Calculated properties

formula & symmetry & experimental value & functional & volume [Å3/atom] \\
\hline
Sc2BiTe & #57 & - & r2SCAN & 26.8 \\
NbMn2 & #227 & - & r2SCAN+rVV10 & 14.0 \\
Fe2AlSn & #191 & - & r2SCAN & 16.5 \\
BaMn2Sb2 & #139 & - & r2SCAN & 28.2 \\
Ca3RhBi3 & #63 & - & r2SCAN & 30.5 \\
Li4O(O2) & Fddd & - & r2SCAN & 8.3 \\
IrO2 & #141 & IrO2 (P42/mnm): volume 10.68 Å³/atom (diffraction) & r2SCAN & 13.8 \\
Co2NbMoS6 & #166 & - & r2SCAN+rVV10 & 16.4 \\
LiFeP2O7 & #5 & LiFeP2O7 (P21): volume 11.60 Å³/atom (diffraction) & r2SCAN+U & 12.1 \\
Ni3VO5 & P2/m & - & r2SCAN+U & 9.9 \\
ScZrMn3Ga & #186 & - & r2SCAN & 16.9 \\
LuIrO4 & Pnnm & - & HSE06 & 13.0 \\
HgGeMoBr6 & #2 & - & r2SCAN+rVV10 & 29.8 \\
GeSeS & P-1 & - & r2SCAN+rVV10 & 28.4 \\
CuMgAlTe3 & #4 & - & r2SCAN+rVV10 & 29.1 \\
Y2Sc2ZrP3 & #62 & - & r2SCAN+rVV10 & 20.1 \\